Computed values

PET-MAD-S 1.6 (machine-learned potential) predicts that Cs2SrSnCl6 (space group Fm-3m) has a shear modulus (Hill average) of 9.60 GPa, a Young's modulus (Hill average) of 25.32 GPa, an elastic constant C11 of 49.90 GPa, an elastic constant C12 of 9.99 GPa, an elastic constant C44 of 5.60 GPa and a Poisson's ratio (Hill average) of 0.319. PBEsol gives Y3SbAsSe (space group C2, #5) a volume of 25.2 Å³ per atom. r²SCAN predicts that ScAlO3 (space group Pmc21, #26) has a volume of 10.1 Å³ per atom. When ScAlO3 (Pnma) is measured, the volume is 9.30 Å³/atom (293 K, diffraction). r2SCAN+SOC gives Zn3Al (space group R-3m, #166) a formation energy of 0.03 eV per atom. MN15-L predicts that Ti2FeIr2PdAl2 (space group P-4m2, #115) has a density of states within about 0.2 eV of the Fermi level of 0.487 states/eV per atom, a spin polarisation near the Fermi level of 0.13 % and a largest spin moment on one atom of 2.372 μB. SG4 predicts that Rb2KTeH (space group P4/mmm, #123) has a formation energy of -0.60 eV per atom. vdW-DF3-opt2 gives Ba2SH2 (space group P-3m1, #164) (pressurized to 8 GPa) a volume of 21.6 Å³ per atom. r²SCAN predicts that Cu2GeS2Te (space group Imm2, #44) (-1% strain applied along the [010] axis) has a longest distance from Te to its first shell of neighbours of 2.623 Å and a mean transverse strain of 0.264 %. DD-r2SCANH gives RbAlC2O6 (space group R-3, #148) (fixed KAlC2O6 cell) a calculated band gap of 9.20 eV. PBEsol+DMFT predicts that Sr2InRh3O8 (space group R3m, #160) has a largest lasting moment of a d shell in the paramagnet of 0.021 μB and a largest instantaneous moment of a d shell of 1.000 μB. r²SCAN predicts that ZrAu2In (space group Pmmm, #47) has a volume of 19.8 Å³ per atom. Measurements on ZrAu2In (Fm-3m) find a volume of 19.05 Å³/atom (diffraction). r2SCAN+D3(BJ) gives Sr2SBr2 (space group C2/m, #12) a highest zone-centre vibration of the computed cell of 233.4 cm⁻¹. rVV10 gives Sb2Se2Te (space group R-3m, #166) ([11-20] axis strained by -3%, remaining dimensions unchanged) a lowest optical phonon at the zone centre (negative if imaginary) of 47.20 cm⁻¹. PBEsol predicts that Zr2Ta2CoIrSi4 (space group C222, #21) (remark: without LO-TO splitting) has a highest zone-center phonon frequency of 528 cm⁻¹. LDA gives NiTi (space group P21/m) (+2% uniaxial strain along [100], other dimensions held) a density of states within about 0.2 eV of the Fermi level of 0.800 states/eV per atom, a mean Fermi velocity of 1.965 10⁵ m/s, an energy relative to the unstrained cell of 3.460 meV/atom and a uniaxial stress, positive in tension of 4.079 GPa. PBEsol predicts that TaCo3 (space group I4/mmm, #139) has a volume of 11.8 Å³ per atom. Measurements on TaCo3 (Pm-3m) find a volume of 12.36 Å³/atom (diffraction).